Computed values

crystal	space group	system	functional	result	expt.
SbF3	Ama2	-	r2SCANh	formation energy -2.50 eV/atom	formation enthalpy = -915.5 kJ/mol (orthorhombic, 298 K)
D03 Fe3Ga	Fm-3m, cubic	-	r2SCAN+D3	volume 12.0 Å³/atom	Fe3Ga (Pm-3m): volume = 12.45 Å³/atom (diffraction)
Mn3Ta2O8	I41/a	-	optB86b-vdW	spin moment of Mn 4.07 μB	-
SnGeS3	P21/c, monoclinic	-	LAK	volume 27.6 Å³/atom	volume = 24.47 Å³/atom (diffraction)
LiH	Fm-3m, cubic	-	DFT-r2SCAN	calculated band gap 3.63 eV	-
cubic PbF2	-	-	r2SCAN+rVV10, corrected for spin-orbit coupling	formation energy -2.45 eV/atom	formation enthalpy = -161.6 kcal/mol (β, 298 K)
wurtzite AlN	-	-	BEEF-vdW	lattice constant a 3.130 Å; lattice constant c 5.020 Å	a = 3.112 Å (wurtzite)
PrPt2	Fd-3m	-	HSE06+D3	volume 18.7 Å³/atom	volume = 19.09 Å³/atom (diffraction)
orthorhombic SiSe2	Ibam	-	PBE0	calculated band gap 3.99 eV	SiSe2 (phase not stated): band gap = 2.4 eV
tetragonal PbWO4	-	on the r2SCAN structure	QSGW	calculated band gap 5.79 eV	optical gap = 4.2 eV (room-temperature reflectance maximum)
spessartine (Mn3Al2Si3O12)	-	-	revTPSS	formation energy -2.48 eV/atom	formation enthalpy = -2.947 eV/atom (spessartine, 298 K)
LuNiC2	Amm2, orthorhombic	-	revPBE+D3	formation energy -0.33 eV/atom	-